Computed values

CoAg4Ni3 (space group Pm, monoclinic) by PBEsol (remark: doubtful) => formation energy 0.3 eV per atom
K2In3 (space group I4/mmm) by r²SCAN => lattice constant a 6.852 Å, lattice constant c 15.27 Å, density 3.917 g/cm³, mean distance to the nearest neighbour 3.147 Å
YRhH6 (space group R-3m, rhombohedral), under uniaxial strain of -3% in the [0001] direction by SevenNet-0 (machine-learned potential) => energy relative to the unstrained cell 2.612 meV/atom, uniaxial stress, positive in tension -3.172 GPa
carbon diselenide (space group P42/mnm, tetragonal), 1 GPa by HISS (remark: doubtful) => mean electron effective mass 0.79 electron masses
Sr8Ir4Fe3Co (space group R3m, rhombohedral) by LDA (remark: doubtful: it includes the strain energy of another functional's geometry) => formation energy 0.0 eV per atom
HfSiO4 (space group I41/amd), -0.5% uniaxial strain along [001] by GLLB-SC (remark: doubtful: the result may have an error that comes from the set-up or the analysis) => mean electron effective mass 2.10 electron masses
ordered Zr0.5Ti0.5O2 (space group Pmmm, orthorhombic), under uniaxial strain of +2.4% in the [010] direction by rigid-ion Morse (force field) => energy relative to the unstrained cell 8.844 meV/atom, uniaxial stress, positive in tension 9.756 GPa
C8O4Te2 (space group Pca21) by rVV10 => theoretical band gap 1.1 eV
Al4N2AsSb (space group Pmm2, orthorhombic), under biaxial strain of -2% in the (100) plane by LDA => theoretical band gap 0.0 eV
SnH3BCl5NSi (space group P21/m, monoclinic) by LDA => volume 19 Å³ per atom
ScFeAl2 (space group Cmcm, orthorhombic), ferromagnetic (001) planes stacked antiferromagnetically by optPBE-vdW (remark: doubtful: it includes the strain energy of another functional's geometry) => energy relative to the ferromagnetic start -0.17 meV per Fe atom
PuOs2 (space group P63/mmc) by PET-OMat-S (machine-learned potential) => volume 18 Å³ per atom [experimental value: PuOs2 (Fd-3m): volume 17.79 Å³/atom (diffraction)]
Sc8In2AlGa (space group Imm2, orthorhombic) by r²SCAN => longest distance from Al to its first shell of neighbours 3.194 Å
Si2CO6 (space group C222, orthorhombic) by MACE-MPA-0 (machine-learned potential) (remark: without LO-TO splitting) => highest zone-center phonon frequency 1206 cm⁻¹
ZnCdSn4O6 (space group Pm, monoclinic) by r²SCAN => volume 18 Å³ per atom
ordered InTe0.5S0.5 (space group Ima2, orthorhombic) by PET-OMat-S (machine-learned potential) => volume 31 Å³ per atom
Ti2HfC (space group P63/mmc, hexagonal) by HSE06 => density of states within about 0.2 eV of the Fermi level 0.428 states/eV per atom, shear modulus (Hill average) 75.50 GPa, Young's modulus (Hill average) 192.9 GPa, elastic constant C11 278.3 GPa, elastic constant C12 123.6 GPa, elastic constant C13 65.38 GPa
chalcopyrite CuInSe2 (space group I-42d) by PET-OMAD-S (machine-learned potential) => formation energy -0.4 eV per atom [experimental value: formation enthalpy -200 kJ/mol]
Cd3ZnSTeSe2 (space group Amm2, orthorhombic) by HSE06 => volume 28 Å³ per atom
CsCaP (space group P4/nmm, tetragonal) by MACE-MPA-0 (machine-learned potential) (remark: without LO-TO splitting) => highest zone-center phonon frequency 230 cm⁻¹
AgSn2InTe4 (space group Imma), Imma order with 62% unlike pairs by TM => density of states within about 0.4 eV of the Fermi level 0.420 states/eV per atom
Pb3Sn3Se4Te2 (space group C2/m, monoclinic) by r²SCAN => formation energy -0.5 eV per atom
Sc2CoAl (space group P4/mmm, tetragonal) by PBEsol => bulk modulus 95 GPa
Rb3ClBr2 (space group P-3m1, trigonal) by PBEsol => volume 38 Å³ per atom